With HSE06@PBE, we obtain for Mg1 O2 Zn1 (space group #160) (+0.5% biaxial strain in the (0001) plane) a calculated smallest direct gap of 3.328 eV. When Mg1 O2 Zn1 (alloy, P63mc) is measured, the band gap is 4.5 eV (film).